Computed values

MgScAlHfO6 [R3] was studied in r²SCAN, where its bulk modulus equals 176 GPa.

Within r²SCAN, Ca4Cu2ZnSn5 [Pm] is found to have an E_f of -0.48 eV/atom.

Within r²SCAN, ScMo2N3 [P63/mcm] is found to have a crystal density of 7.51 g cm⁻³, a formation energy with respect to competing phases of 176 meV/atom, a cohesive energy per atom of 5.86 eV/atom and a total DOS at the Fermi energy of 0.26 per eV per atom.

Rh6BeAl5 (113) [P4/mmm] was studied in r²SCAN, where its γ_surf equals 2.24 J m⁻².

When FeCrO3 (alloy, R-3c) is measured, the band gap is 1.67 eV (diffuse reflectance at room temperature). FeCrO3 [R3c] was studied in r²SCAN+U, where its calculated VBM–CBM gap equals 2.21 eV.

Sc2Ti2O7 [C2/m] was studied in AFQMC on cohesion (with the RPA's size correction), where its AFQMC atomization energy per atom equals 6.83 eV/atom and its fraction of the cohesive energy due to electron correlation equals 36 %.

ScW2Ge [P-1] was studied in r²SCAN, where its net spin moment equals 0.00 μB per atom.

YMoN2 [Pnma] was studied in r²SCAN+DMFT at 600 K, paramagnetic, where its effective mass enhancement from dynamical mean-field theory equals 1.07, its electronic specific heat coefficient γ per formula unit from dynamical mean-field theory equals 0.6 mJ/(mol K²), its DMFT instantaneous local magnetic moment equals 1.68 μ_B, its DMFT persistent local moment equals 0.05 μ_B and its DMFT-calculated electronic gap of the paramagnet equals 0.0 eV.

Y4C6N2(N2)3(CN2)6 [P1] was studied in r²SCAN+rVV10 (remark: the magnetic order is undecided), where its largest local moment equals 0.13 μ_B, its magnetisation μ_0M equals 0.01 T and its absolute DOS spin polarization at E_F equals 53 %.

Within r²SCAN+rVV10, LuAl3O6 [P21/c] is found to have an E_f of -3.50 eV/atom.

KGd4H3Br8 [Pm] was studied in r²SCAN, where its largest local moment equals 6.93 μ_B, its magnetisation μ_0M equals 0.00 T and its FM stabilisation energy against the most favourable competing order equals -23 meV per magnetic atom.

Ga4SnO8 [P2/m] was studied in r²SCAN+rVV10, where its E_f equals -2.03 eV/atom.